Compound	Space group	System	Method	Remark	Result	measured
TaW2CN2	No. 8	-	optB86b-vdW	-	average DOS within approximately ±0.2 eV of the Fermi level 0.311 states/eV per atom	-
Ta-Nb-Sn compound Ta2NbSn2	No. 127	-	DFT-HSE06	-	average DOS within approximately ±0.2 eV of the Fermi level 0.503 states/eV per atom	-
InGa4AlNAs5	No. 8	-	DFT-r2SCAN	-	mean As-site bond distance (CN = 4) 2.461 Å	-
HgTe	F-43m	-4.5% biaxial strain in the (001) plane	DFT-r2SCAN	without LO-TO splitting	highest phonon wavenumber at q = 0 (without LO–TO splitting) 117 1/cm	HgTe (zinc blende, F-43m): highest zone-centre phonon 116 cm⁻¹ (film, 1.5 K, resonant Raman scattering)
Ba-Au-Cu compound Ba2AuCu	No. 160	uniaxial strain ε = +1.2% along [1-100]	HSEsol	-	average DOS within approximately ±0.2 eV of the Fermi level 0.504 states/eV per atom; average vF 3.777 10⁵ m/s; E_strain 0.611 meV atom⁻¹; uniaxial stress σ (positive in tension) 0.449 GPa	-
V-Ru-Zn compound VRu2Zn	No. 123	at p = 12 GPa	PET-OMAD-S (machine-learned potential)	-	cell volume per atom 12.5 Å^3/atom	-
Ni3CuSi2	P6/mmm	-	DFT-HSE06	-	average DOS within approximately ±0.2 eV of the Fermi level 0.396 states/eV per atom	-
YP5	P21/m	+1.6% uniaxial strain along [010], other dimensions held	r²SCAN+D3(BJ)-ATM	-	computed smallest direct gap 0.953 eV	-
RuAg4	R-3m	-	r²SCAN+rVV10	-	average DOS within approximately ±0.2 eV of the Fermi level 0.493 states/eV per atom; spin polarization ratio near the Fermi energy -31.72 %; maximum site-projected spin moment 1.373 μ_B	-
NbS	P-6m2	+2% biaxial strain in the (10-10) plane	rev-vdW-DF2	without LO-TO splitting	highest phonon wavenumber at q = 0 (without LO–TO splitting) 340 1/cm	-
Al2In2PAs3	C2/m	-	DFT-r2SCAN	-	average DOS within approximately ±0.4 eV of the Fermi level 0.389 states/eV per atom; maximum zone-centre phonon frequency ω_max of the modelled cell 255.1 1/cm; ΔE_mix vs. C2/m In4PAs3 and C2/m Al4PAs3 30.26 meV atom⁻¹	-
RbSnInF6 (rubidium tin indium fluoride)	No. 1	-	RS-DDH	-	computed smallest direct gap 7.146 eV	-
ordered Mg0.5Zn0.5Se	No. 51	-	DFT-PBEsol	-	cell volume per atom 22.2 Å^3/atom	-
Sr2ScNbO6 (strontium scandium niobium oxide)	No. 12	-	DFT-PBEsol	-	G_Hill 70.20 GPa; E_Hill 183.8 GPa; ν (Hill average) 0.309; polycrystalline P-wave velocity 6.945 km/s; speed of sound (shear waves, polycrystal) 3.652 km/s	-
NaLaHfSnO6	No. 146	-	WC	-	cell volume per atom 13.2 Å^3/atom	-
GaBNP	No. 156	at p = 4 GPa	r²SCANh	-	computed VBM–CBM gap 1.44 eV	-